Calculations on Au<sub>2</sub>Co<sub>2</sub>Ti<sub>3</sub> (#139) (treated as non-magnetic) with r2SCAN yield an average volume per atom of 14.6 Å^3/atom.

Calculations on ZnCo<sub>2</sub>B<sub>2</sub> (#59) with r2SCAN yield an average volume per atom of 8.8 Å^3/atom.

With r2SCAN, we obtain for Bi2In3O8 (C2/m) an average volume per atom of 14.6 Å^3/atom.

Calculations on MoSr<sub>3</sub>O<sub>6</sub> (#14) with r2SCAN yield an average volume per atom of 14.7 Å^3/atom.

Calculations on AlAu<sub>2</sub>Sc (#63) with r2SCAN yield an average volume per atom of 18.2 Å^3/atom.

With r²SCAN+rVV10, we obtain for AuCs (#225) an average volume per atom of 45.5 Å^3/atom. Measurements on AuCs (Pm-3m) find a volume of 38.60 Å³/atom (293 K, diffraction).

Calculations on AlCd<sub>2</sub>Mg<sub>2</sub>LiTe<sub>6</sub> (#5) with HSE06+D3 yield an average volume per atom of 31.1 Å^3/atom.

With r²SCAN+U, we obtain for Ca4Ce4Al4Ge3SiO24 (R3) an average volume per atom of 10.4 Å^3/atom.

Calculations on Zr<sub>3</sub>Si<sub>2</sub>C<sub>2</sub> (#194) with r2SCAN yield an average volume per atom of 15.9 Å^3/atom.

Calculations on Al<sub>3</sub>Te<sub>2</sub>S (#8) with HSEsol yield an average volume per atom of 28.3 Å^3/atom.

With r2SCAN, we obtain for LiSiBO<sub>4</sub> (#82) an average volume per atom of 9.4 Å^3/atom. Experimentally, LiSiBO4 (I-4) has a volume of 9.29 Å³/atom (diffraction).

Calculations on MgCuP (Pnma) with r²SCAN+rVV10 yield an average volume per atom of 14.5 Å^3/atom.

With r²SCANh, we obtain for Zn<sub>23</sub>GeMo<sub>8</sub>N<sub>32</sub> (#1) (treated as non-magnetic) an average volume per atom of 12.2 Å^3/atom.

With r2SCAN, we obtain for Sr<sub>4</sub>O<sub>5</sub> (#123) an average volume per atom of 16.4 Å^3/atom.

Calculations on TmSb (Fm-3m) with r²SCAN+rVV10 yield an average volume per atom of 28.1 Å^3/atom. As measured, it has a volume of 29.65 Å³/atom (diffraction).

Calculations on WMo2B2 (P4/mbm) with r2SCAN yield an average volume per atom of 11.4 Å^3/atom.

With r2SCAN, we obtain for HgAlSiO4(OH) (Pnma) an average volume per atom of 9.8 Å^3/atom.

With r²SCAN+rVV10, we obtain for Ga<sub>3</sub>Na<sub>3</sub>SiSe<sub>8</sub> (#125) an average volume per atom of 25.1 Å^3/atom.

With r2SCAN, we obtain for Hf<sub>2</sub>MgCaN<sub>4</sub> (#166) an average volume per atom of 12.1 Å^3/atom.

Calculations on NbCo (Pm-3m) with r2SCAN yield an average volume per atom of 14.6 Å^3/atom.

With r2SCAN, we obtain for Al<sub>32</sub>NiSb<sub>32</sub> (#215) an average volume per atom of 29.0 Å^3/atom.

Calculations on W<sub>2</sub>UAg<sub>2</sub>O<sub>10</sub> (#62) with r2SCAN yield an average volume per atom of 13.5 Å^3/atom. Experimentally, W2UAg2O10 (Pnma) has a volume of 13.56 Å³/atom (diffraction).

With r²SCAN+D4, we obtain for Y2GeTe4 (R-3m) an average volume per atom of 32.7 Å^3/atom.

With r²SCAN+rVV10, we obtain for Ag2WTe4 (I-42m) an average volume per atom of 31.3 Å^3/atom.

With r2SCAN, we obtain for Ti<sub>2</sub>RhGaLi<sub>2</sub>O<sub>8</sub> (#19) an average volume per atom of 10.2 Å^3/atom.

With r2SCAN, we obtain for orthorhombic MgLiN an average volume per atom of 10.3 Å^3/atom.

Calculations on Rb<sub>2</sub>HfO<sub>4</sub> (#15) with r2SCAN yield an average volume per atom of 17.9 Å^3/atom.

With r2SCAN, we obtain for Cu<sub>7</sub>Pt<sub>2</sub>Mg<sub>4</sub>Ba<sub>2</sub> (#166) an average volume per atom of 19.2 Å^3/atom.

With r2SCAN, we obtain for PbSnNb2S4 (P3m1) an average volume per atom of 21.8 Å^3/atom.

Calculations on Y3O3(O2)2 (Cm) with r²SCAN+rVV10 yield an average volume per atom of 13.1 Å^3/atom.

Calculations on CoNi2 (P63/mmc) with r2SCAN yield an average volume per atom of 10.6 Å^3/atom.

Calculations on Pt<sub>3</sub>Si (#62) with PBEsol yield an average volume per atom of 14.6 Å^3/atom.